DFT results

vdW-DF-cx gives Ru6Zn2SiGe3 (space group No. 107) a D(E) averaged from about 0.4 eV below to about 0.4 eV above EF of 0.644 states/eV per atom.
optB88-vdW gives Cs2Li2SSe (space group No. 99) a formation energy of -1.36 eV atom⁻¹.
PET-OMat-S (machine-learned potential) predicts that LiTiRhPb (space group No. 216) has an atomic volume of 16.4 Å³ per atom.
LDA gives Cu3PS4 (space group I-42m) an atomic volume of 16.4 Å³ per atom. As measured, Cu3PS4 (Pmn21) has a volume of 17.52 Å³/atom (diffraction).
HSE06 predicts that LaAuO2 (space group No. 166) ((0001) in-plane biaxial strain of +0.5%) has an atomic volume of 19.5 Å³ per atom.
OFR2 gives HfVO4 (space group I41md) a D(E) averaged from about 0.4 eV below to about 0.4 eV above EF of 0.346 states/eV per atom, a degree of spin polarisation around EF of 99.57 % and a maximum atom-resolved spin moment of 1.017 Bohr magnetons.
optB88-vdW gives NbRuNiCu (space group No. 47) a D(E) averaged from about 0.2 eV below to about 0.2 eV above EF of 0.341 states/eV per atom and a Fermi-surface average of vF of 3.445 10⁵ m/s.
MACE-MPA-0 (machine-learned potential) predicts that Ba2Pd (space group No. 139) has a bulk modulus B0 of 16 GPa.
rVV10 predicts that Cu2TiCl6 (space group No. 146) (lattice parameters set to Cu2SnCl6 values) (remark: without LO-TO splitting) has a top zone-centre optical mode of 304 cm-1.
PBEsol gives ReAlPb (space group I4mm) a formation energy of 0.37 eV atom⁻¹.
r2SCAN+SOC gives Mo2Ru2CN (space group No. 6) a calculated energy gap of 0.00 eV.
MGGAC gives AuBiW2O8 (space group No. 2) (remark: doubtful) an average electron effective mass of 1.44 mₑ.